Simulation summary

GGA-PBEsol predicts that PbTiO3 (space group P21/m) has a formation energy of -2.36 eV/atom. As measured, PbTiO3 (P4mm) has a formation enthalpy of -1194 kJ/mol (298 K, Kubaschewski's thermochemical tables).
r2SCAN+SOC gives Ge1 Sb1 Zn1 (space group P-3m1, trigonal) a formation energy of 0.07 eV/atom.
DFT-LDA predicts that Al1 As1 In1 P1 (space group P3m1, trigonal) has a formation energy of -0.35 eV/atom.
DFT-LDA predicts that In1 Ni1 Rh1 Zr1 (space group F-43m, cubic) has a formation energy of -0.58 eV/atom.
r2SCAN+rVV10 gives Pt1 Se6 Sn2 (space group P-3m1, trigonal) a formation energy of -0.44 eV/atom.
r2SCAN+SOC predicts that Y4AsS3 (space group I4/mmm) has a formation energy of -2.21 eV/atom.
rev-vdW-DF2 gives Hf2 N2 Ti1 (space group R-3m, rhombohedral) a formation energy of -1.65 eV/atom.
HSE gives Mo1 Nb3 W2 (space group P2/m, monoclinic) a formation energy of -0.05 eV/atom.
HSE predicts that Be4Se3O (space group P-43m) has a formation energy of -1.14 eV/atom.
GGA-PBEsol predicts that Ga1 Ti3 Zn2 (space group P4/mmm, tetragonal) has a formation energy of -0.33 eV/atom.
PET-OMAD-S (machine-learned potential) predicts that La6SbAs3Se2 (space group C2) has a formation energy of -1.55 eV/atom.
r²SCAN predicts that Al1 P1 Se1 Zn1 (space group R3m, rhombohedral) has a formation energy of -0.79 eV/atom.
MACE-MPA-0 (machine-learned potential) gives Cl3 In1 K1 (space group R3, rhombohedral) a formation energy of -1.54 eV/atom.
r2SCAN+SOC gives Ca1 La1 Ru2 Sn2 (space group P4mm, tetragonal) a formation energy of -0.53 eV/atom.
DFT-LDA predicts that Al3 Ga3 P2 Sb4 (space group P3m1, trigonal) has a formation energy of -0.14 eV/atom.
GGA-PBEsol gives Sb1 Se1 Y1 (space group I4/mmm, tetragonal) a formation energy of -1.36 eV/atom.
PET-OMAD-S (machine-learned potential) predicts that Ge4S3Te (space group C2/m) has a formation energy of -0.20 eV/atom.
MACE-MPA-0 (machine-learned potential) predicts that Mo3 W4 (space group R-3m, rhombohedral) has a formation energy of 0.00 eV/atom.
r²SCAN gives C1 O3 Zr4 (space group P2/m, monoclinic) a formation energy of -2.30 eV/atom.
PET-MAD-S 1.6 (machine-learned potential) gives ScIn2N3 (space group P3m1) a formation energy of -0.69 eV/atom.
GGA-PBEsol predicts that Al4 Mg1 O8 Zn1 (space group R3m, rhombohedral) has a formation energy of -2.82 eV/atom.
GGA-PBEsol predicts that Mg1 Ni1 Sc1 (space group I4mm, tetragonal) has a formation energy of -0.25 eV/atom.
DFT-LDA gives InAlGa2AsSb3 (space group Pm) a formation energy of -0.16 eV/atom.
HSE gives Ba1 Ga1 Pt1 Sr1 (space group R3m, rhombohedral) a formation energy of -0.71 eV/atom.
SevenNet-0 (machine-learned potential) gives Au1 Pd2 V1 (space group P4/mmm, tetragonal) a formation energy of -0.21 eV/atom.
r²SCAN gives Co1 Rh3 Si8 (space group P422, tetragonal) a formation energy of -0.33 eV/atom.
r²SCAN predicts that Mg1 Pb3 Sn1 Te5 (space group R3m, rhombohedral) has a formation energy of -0.54 eV/atom.
r2SCAN+SOC predicts that C2 Ta1 V2 (space group C2/c, monoclinic) has a formation energy of -0.62 eV/atom.
PET-MAD-S 1.6 (machine-learned potential) gives Mo1 Nb1 W2 (space group Fm-3m, cubic) a formation energy of 0.00 eV/atom.
PBEsol+D3 gives Al1 La1 S2 (space group Pmn2_1, orthorhombic) a formation energy of -1.65 eV/atom.
HSE predicts that La2 N3 Zr1 (space group P-3m1, trigonal) has a formation energy of -1.49 eV/atom.
DFT-LDA predicts that Al2 As1 O8 Sb1 (space group Cmmm, orthorhombic) has a formation energy of -2.39 eV/atom.